DFT results

MgSbO2F (space group P21/m), +2% uniaxial deformation along [001], cell otherwise fixed by r²SCANh => calculated E_g^dir 4.841 eV
SnGe2Si5 (space group P-42m), ε_[001] = +1%, uniaxial by PBEsol on HSE06 bands + SOC (remark: doubtful) => isotropic average of the electron mobility at T = 300 K 3771 cm²/Vs, electron mobility along the stress direction at 300 K 2806 cm²/Vs, μ_n (⊥ stress, avg., 300 K) 4253 cm²/Vs
Sc3Hf2ZrP6 (space group C2/m) by r2SCAN meta-GGA => Hf–neighbour distance averaged over the 6 closest atoms 2.626 angstrom, Zr–neighbour distance averaged over the 6 closest atoms 2.647 angstrom
Y4Pb7Ge (space group Cm) by r2SCAN meta-GGA => ρ_calc 9.405 g cm⁻³, average nearest-neighbor distance 3.133 angstrom, lattice parameter a 8.908 angstrom, length of lattice vector b 8.895 angstrom, unit-cell edge length c 8.659 angstrom, cell angle beta (conventional cell) 104.8 degrees
NaBaTa2O6 (space group P4/mmm) by HSE06 hybrid DFT => ΔH_f -2.84 eV per atom
Cu4SnPbSe6 (space group Cm) by r2SCAN meta-GGA => ρ_calc 6.119 g cm⁻³, average nearest-neighbor distance 2.439 angstrom, lattice parameter a 7.001 angstrom, length of lattice vector b 12.29 angstrom, unit-cell edge length c 6.995 angstrom, cell angle beta (conventional cell) 108.0 degrees
MgLuNO (space group Pmma) by MACE-MPA-0 (machine-learned potential) => ΔH_f -2.25 eV per atom
Ni2GaAl (space group P4/mmm) by revTPSS => ΔH_f -0.57 eV per atom
HfSn2S6 (space group R-3) by HSE06+D3 => calculated bandgap energy 1.72 eV
Fe5Al4Si (space group P4/mmm), (110) in-plane biaxial strain of -1.5% by TM => density of states within about 0.2 eV of the Fermi energy 0.933 states/eV per atom, spin polarization near the Fermi level -65.28 %, max. atomic spin moment m_s 0.745 Bohr magnetons
SrZrCu2 (space group P4/mmm) by DFT (PBEsol) => ΔH_f 0.01 eV per atom
BaYAgS2Se (space group Cmcm) by r²SCAN+D3(BJ)-ATM => mean clamped-ion dielectric constant 5.943, long-wavelength refractive index n_∞ averaged over polarisation directions 2.438
CuAl2-type NiZr2 by DFT (PBEsol) => calculated bandgap energy 0.00 eV; vs measured: band gap = 0 eV (a metal, no gap)
Al3BN2P2 (space group P-4m2), (001) in-plane biaxial strain of +1.6% by r2SCAN meta-GGA => calculated E_g^dir 0.956 eV
γ-magnesium orthogermanate, +2% (001) biaxial strain, out-of-plane dimension fixed by DD-r²SCANH => calculated E_g^dir 6.697 eV; vs measured: Mg2GeO4 (spinel, Fd-3m): optical gap = 5.1 eV (film, spectroscopic ellipsometry)
L12 PtNi3 (space group Pm-3m), +2% biaxial strain in the (110) plane by r2SCAN meta-GGA => density of states within about 0.2 eV of the Fermi energy 1.085 states/eV per atom, mean Fermi speed 3.074 10⁵ m/s, spin polarization near the Fermi level -71.21 %, max. atomic spin moment m_s 0.916 Bohr magnetons, strain energy E_s 9.452 meV/atom, average in-plane stress (σ_xx + σ_yy)/2 (tensile > 0) 6.931 GPa